In experiments on CdO (Fm-3m), the volume is 12.94 Å³/atom (diffraction). With GGA-PBEsol, we obtain for cadmium oxide (CdO) [P3m1] a mean atomic volume of 16.3 Å³/atom.
Calculations on In5C3N [P63mc] (-1.5% biaxial strain in the (10-10) plane) with vdW-DF2 yield a mean atomic volume of 18.4 Å³/atom.
Calculations on Nb10Pb7 [P-31m] with PET-MAD-S 1.6 (machine-learned potential) yield a mean atomic volume of 21.3 Å³/atom.
Calculations on Au5SnAs2 [Immm] with HSE yield a mean atomic volume of 19.9 Å³/atom.
Calculations on Sb4Se3 [R-3m] with r²SCAN yield a mean atomic volume of 29.6 Å³/atom.
With GGA-PBEsol, we obtain for PdRu6Sn4 [P3m1] a mean atomic volume of 16.5 Å³/atom.
Calculations on TiAgZn2 [Fm-3m] with GGA-PBEsol yield a mean atomic volume of 14.9 Å³/atom.
Calculations on HfZrO2Se2 [Pmm2] with GGA-PBEsol yield a mean atomic volume of 19.5 Å³/atom.